Calculated properties

MACE-MPA-0 (machine-learned potential) run on Sb2FeAlO6 in C2/m finished: lowest zone-center optical phonon frequency (negative if imaginary) = -269.2 cm^-1
LDA (VWN) run on Sn2In3Pt3 in Pmm2 finished: computed band gap E_g = 0.00 eV
GGA-PBEsol run on Co2NiSi6 in P-3m1, -2.4% biaxial strain in the (0001) plane finished: average volume per atom = 12.2 Å³/atom
AM05 run on NiTe in P63/mmc, on the lattice of TiTe finished: largest local magnetic moment (spin contribution) = 0.000 μB
r²SCAN+rVV10 run on FeScO3 in R3c finished: D(E) averaged from about 0.2 eV below to about 0.2 eV above E_F = 0.336 states/eV per atom, spin polarization ratio near the Fermi energy = -34.55 %, largest local magnetic moment (spin contribution) = 4.023 μB; vs observed: ordered moment 3.71 μB (for Fe, roughly, at 5 K)
WC run on A-gadolinium sesquioxide, ε_biax = +1% in the (0001) plane (remark: doubtful: it includes the strain energy of another functional's geometry) finished: total energy per atom referenced to zero strain = -1.027 meV per atom
r²SCAN run on WTiO4 in Pmn21 finished: computed band gap E_g = 0.00 eV
WC run on W2NbTaS4Se4 in P-6m2, ε_biax = -1.6% in the (0001) plane finished: D(E) averaged from about 0.4 eV below to about 0.4 eV above E_F = 0.389 states/eV per atom
SevenNet-l3i5+D3(BJ) (machine-learned potential) run on TaYBr7F in P1 finished: ΔH_f = -1.71 eV atom⁻¹
GGA-PBEsol run on BePbAs2 in R3m finished: ΔH_f = 0.08 eV atom⁻¹
HSE06@PBE run on cubic pyrochlore calcium pyrotantalate, ε_biax = -0.75% in the (111) plane finished: computed band gap E_g = 4.31 eV
HSE06@PBE run on LaB2O4Cl in P-1 finished: computed minimum direct band gap = 7.412 eV
GGA-PBEsol run on NiAs-type FeS in P63/mmc, on the lattice of FeSe finished: lowest zone-center optical phonon frequency (negative if imaginary) = 59.21 cm^-1
GGA-PBE run on W2NbTa in P2/m, -3% axial strain in the [010] direction finished: largest Ta–ligand distance in the first coordination shell = 2.844 Å, mean transverse strain ε_trans = 1.134 %
EAM (force field) run on CoPdNi in I4mm finished: average volume per atom = 12.5 Å³/atom
WC run on Ba2ZrTiO6 in Fm-3m finished: ΔH_f = -3.46 eV atom⁻¹
mBJ run on Li2S in Pnma finished: m_h* (harmonic average over directions) = 0.869 m_e
r²SCAN+D3(BJ) run on Tl8TeS3Se4 in P3m1 finished: crystallographic density D_x = 7.326 g/cm3, average distance from each atom to its closest neighbor = 2.704 Å, length of lattice vector a = 4.138 Å, c-axis length = 33.24 Å, mean distance between the thallium site and the 4 closest atoms = 2.740 Å
DFT-LDA run on In4Te2SeS, freestanding sheet (remark: doubtful: it includes the strain energy of another functional's geometry) finished: ΔH_f = -0.34 eV atom⁻¹
GGA-PBE run on Cs2LiPb3I9 in P-3m1 finished: lowest zone-center optical phonon frequency (negative if imaginary) = -151.3 cm^-1
MACE-MPA-0 (machine-learned potential) run on ScInN2 in P3m1 finished: average volume per atom = 15.2 Å³/atom
r²SCAN run on ZrTaSiN in R3m finished: D(E) averaged from about 0.2 eV below to about 0.2 eV above E_F = 0.231 states/eV per atom, ⟨v_F⟩ = 3.709 10⁵ m/s
r²SCAN run on CaSr3Se4 in Cmmm (remark: doubtful: it includes the strain energy of another functional's geometry) finished: ΔH_f = -2.35 eV atom⁻¹
r²SCAN run on Hf2GeSiO8 in I-4 finished: m_h* (harmonic average over directions) = 1.504 m_e